C15 LuFe$_2$ / r2SCAN0 / spin magnetic moment μ$_S$ on the lutetium atom: 0.57 Bohr magnetons / spin magnetic moment μ$_S$ on the iron atom: 3.16 Bohr magnetons [experiment: ordered moment 1.69 μB (polycrystal, for Fe, 4.2 K, 57Fe spin-echo NMR)]